DFT results

PET-OMAD-S (machine-learned potential) predicts that Ta4AlGe [I422, No. 97] (remark: without LO-TO splitting) has a top optical phonon of 416 cm-1.
MACE-MPA-0 (machine-learned potential) predicts that Pt2CuAl5 [Pm] (remark: doubtful: it relaxed to a cell whose proportions differ from the given one's by over 8%) has a volume of 14.8 Å³/atom.
GFN1-xTB (tight binding) gives MoPt8 [I4/mmm, No. 139] a volume of 17.6 Å³/atom.
HSE12+SOC predicts that eta-AuSn4 [Ccce] (+1.6% uniaxial strain along [001]) has a volume of 25.3 Å³/atom. Experiment gives unstrained AuSn4 (Aea2) a volume of 24.84 Å³/atom (diffraction).
r2SCAN gives BaMg2In2 [I4/mmm] (on the lattice of BaMg2Au2) a density of states within about 0.2 eV of the Fermi level of 0.572 states/eV per atom.
Stillinger-Weber (force field) gives Cd3Hg2Se5 [R3m, No. 160] (ε_biax = -1% in the (10-10) plane) (remark: without LO-TO splitting) a top optical phonon of 257 cm-1.
MS1 predicts that Hf2CSb [P63/mmc] has a density of states within about 0.2 eV of the Fermi level of 0.424 states/eV per atom.
HISS predicts that Ra2SrCaBr8 [C2/m, No. 12] (uniaxial strain ε = +2% along [010]) has a volume of 36.4 Å³/atom.
r2SCAN+D3(BJ) predicts that K2TeO3 [P321, No. 150] has a volume of 19.7 Å³/atom. Experiment gives K2TeO3 (P-3) a volume of 20.11 Å³/atom (diffraction).
r2SCAN gives alpha-VIr [Cmmm, No. 65] (uniaxial strain ε = -1.5% along [100]) a lattice constant a of 5.657 Å, a lattice constant b of 6.779 Å, a lattice constant c of 2.817 Å, a density of 14.95 g/cm³, a mean distance to the nearest neighbour of 2.475 Å and a shortest distance from Ir to its first shell of neighbours of 2.638 Å. Experimentally, VIr (Cmmm) has a = 5.791, b = 6.756, c = 2.796 Å (diffraction, on the paper's own axes).
MVS gives TaWMo2S8 [P3m1] (+0.5% biaxial strain in the (0001) plane) a density of states within about 0.4 eV of the Fermi level of 0.172 states/eV per atom.
PBEsol gives Mg2GaPN4 [Pmn21] (+1.6% biaxial strain in the (001) plane, other dimensions held) a lowest optical phonon at the zone centre (negative if imaginary) of 148.6 cm⁻¹, a mean electronic relative permittivity of 4.811 and a long-wavelength refractive index (mean over directions) of 2.193.
PBEsol gives MnHfF6 [P-1, No. 2] (remark: doubtful) a mean electron mass of 2.09 m_e.
PBEsol+D3(BJ) predicts that PbCd4SeTe4 [R3m, No. 160] has a mean electron mass of 0.27 m_e.
LDA predicts that CoCu2In2 [P3m1, No. 156] (pressure: 16 GPa) has a density of states within about 0.2 eV of the Fermi level of 0.654 states/eV per atom and a largest spin moment on one atom of 0.000 μB.
r2SCAN gives Sc2NiSb [Amm2, No. 38] a lattice constant a of 3.962 Å, a lattice constant b of 3.888 Å, a lattice constant c of 10.43 Å, a density of 5.588 g/cm³ and a mean distance to the nearest neighbour of 2.663 Å.
PBEsol predicts that SnGe3C8 [P3m1, No. 156] has an energy of formation of 0.99 eV/atom.
r2SCAN gives BeHg2MgTe4 [I-4, No. 82] a volume of 31.3 Å³/atom.
HSE06 predicts that GaAl3PAs3 [Cm, No. 8] (ε_biax = -1.5% in the (010) plane) has a calculated smallest direct gap of 2.403 eV.
PBEsol gives W2AuPd3 [Pmm2, No. 25] (uniaxial strain ε = +1.6% along [001]) a volume of 15.1 Å³/atom.
LDA gives MnPd5 [Cmmm, No. 65] a net moment of 0.81 μB/atom.
HSE06 predicts that ZnIn2SiN4 [I-42m] has a calculated smallest direct gap of 2.328 eV.
HISS+SOC gives Lu2Si2O7 [Fd-3m, No. 227] a calculated smallest direct gap of 8.095 eV. When Lu2Si2O7 (C2/m) is measured, the optical gap is 7.15 eV (10 K, exciton peak in synchrotron VUV luminescence excitation).
HSE06+D3 gives In2TeS4 [C2/m, No. 12] (ε_biax = -2.25% in the (001) plane) a lattice constant a of 12.29 Å, a lattice constant b of 3.798 Å, a lattice constant c of 9.621 Å, a density of 4.319 g/cm³, a mean distance to the nearest neighbour of 2.464 Å and a shortest distance from S to its first shell of neighbours of 2.393 Å.
r2SCAN predicts that Ag3Zn [P63/mmc, No. 194] has a density of states within about 0.2 eV of the Fermi level of 0.242 states/eV per atom.
PBEsol gives Y4Pb7Ge [Cm, No. 8] a volume of 26.6 Å³/atom.
HSE03 gives NbRu2Ni [P4/mmm, No. 123] a volume of 13.5 Å³/atom.
PBEsol predicts that CaMnCr4Se8 [F-43m, No. 216] (uniaxial strain ε = -0.5% along [111]) has a calculated band gap of 0.60 eV.
r2SCAN gives Mn2Fe2PdNi [P2/m] (remark: doubtful: two programs disagree under PBEsol) a volume of 13.2 Å³/atom.
r2SCAN gives BaAgP [P-6m2, No. 187] a density of 5.841 g/cm³, a mean distance to the nearest neighbour of 2.863 Å, a lattice constant a of 4.460 Å, a lattice constant c of 4.558 Å and a mean distance from the P site to its 3 nearest neighbours of 2.575 Å.
PBEsol gives Cs4SiGeS6 [Cm, No. 8] a bulk modulus of 16 GPa.
r2SCAN gives CaReF6 [R-3, No. 148] a volume of 16.5 Å³/atom.